DFT results

According to PET-OMAD-S (machine-learned potential), Cd3STe2 in I-4m2 (+2% biaxial strain in the (100) plane) has a volume of 31.5 Å³ per atom.

At the optB88-vdW level, 4H-Ge (remark: without LO-TO splitting) shows a maximum zone-center phonon frequency (no LO-TO splitting) of 263 cm-1. When Ge (Fd-3m) is measured, the highest zone-centre phonon is 300 cm⁻¹ (at room temperature, by Raman spectroscopy, on intrinsic Ge).

According to PBEsol, Br2HNaZn in Pmmm has an enthalpy of formation of -0.82 eV per atom.

According to PBE+D3(BJ), Ga2SiTe in P3m1 (-1% biaxial strain parallel to (0001)) (remark: without LO-TO splitting) has a maximum zone-center phonon frequency (no LO-TO splitting) of 397 cm-1.

According to EAM (force field), CoCuPt2 in R-3m has a volume of 12.9 Å³ per atom.

According to r2SCAN, CdLi3 in Fm-3m has a bulk modulus of 23 GPa.

According to MACE-MPA-0 (machine-learned potential), AsBInSb in R3m has an enthalpy of formation of 0.21 eV per atom.

At the PBE level, a sheet of MoS4Sn shows a mean nearest-neighbour distance of 2.452 Å, a geometric thickness (center to center of the outermost atoms) of 2.865 Å, an a-axis lattice constant of 3.472 Å, a lattice constant b of 6.509 Å and an average of the 6 shortest interatomic distances from the Mo site of 2.436 Å.

At the PBEsol level, LaO14Ta2Y5 in C2/m shows an enthalpy of formation of -3.52 eV per atom.

According to GFN1-xTB (tight binding), diamond (C) (-1.5% uniaxial deformation along [110]) has a strain energy of 4.809 meV/atom and a uniaxial stress (+ tensile, − compressive) of -18.64 GPa.

At the GFN1-xTB (tight binding) level, ordered Si0.125Ge0.875 in Amm2 (remark: without LO-TO splitting) shows a maximum zone-center phonon frequency (no LO-TO splitting) of 310 cm-1.

At the LDA level, Hg3Pb3Se8Zn2 in Cmm2 shows a computed Eg^dir of 0.844 eV.

According to HSEsol, Cd4ZnSe5 in I-4m2 (+1.6% uniaxial strain along [001]) has a computed bandgap of 1.43 eV.

At the WC level, In2LaO6Sc in P-3m1 (remark: doubtful) shows a hole conductivity effective mass (directional harmonic mean) of 2.774 m0.

According to HSEsol, Nb2O10TaV in Pm has a computed Eg^dir of 3.210 eV.

At the r2SCAN level, AsCuSiZr in P4/nmm (-2% biaxial strain parallel to (001)) shows an average DOS within approximately ±0.2 eV of the Fermi level of 0.165 states/eV per atom, a strain energy of 10.95 meV/atom and an average in-plane stress (σxx + σyy)/2 (tensile > 0) of -5.497 GPa.

According to WC, AgFeMnO4 in Imma (remark: not the ground state) has an average DOS within approximately ±0.4 eV of the Fermi level of 0.536 states/eV per atom, a spin polarization near the Fermi level of -13.61 % and a maximum spin magnetic moment on a single atom of 3.489 μB.

At the PBEsol level, NTa2 in P-3m1 (-3.6% uniaxial deformation along [0001]) shows a volume of 13.1 Å³ per atom.

At the PBE+D3(BJ) level, ordered Hf0.5Zr0.5SnS4 in P3m1 (+1.6% biaxial strain parallel to (0001)) shows a hole conductivity effective mass (directional harmonic mean) of 0.772 m0.

According to MACE-MPA-0 (machine-learned potential), ordered In0.5Ga0.5S0.5Te0.5 in Pm has a Hill-averaged shear modulus GH of 10.28 GPa, a Young's modulus (Voigt–Reuss–Hill average) of 26.88 GPa, a Hill-averaged Poisson ratio of 0.308, a longitudinal wave speed cL in a polycrystal of 2.834 km/s, an aggregate shear-wave velocity VS of 1.492 km/s and an elastic Debye temperature θD of 158.2 K.

According to rSCAN, L12 MnNi3 in Pm-3m has a net magnetization of 1.38 μB/atom. In experiments on it, the saturation moment per atom is 1.02 μB (Cu3Au type (L1_2)).

According to PBE, Cu5Mo in P6322 has a volume of 12.7 Å³ per atom.

According to r2SCAN, Ca4Fe7Mn2O17 in P1 has a net magnetization of 0.53 μB/atom.

At the revPBE+D3(BJ) level, LiF2H in R-3m (+1% biaxial strain in the (0001) plane) shows a strain energy of 0.422 meV/atom and an average in-plane stress (σxx + σyy)/2 (tensile > 0) of 0.746 GPa.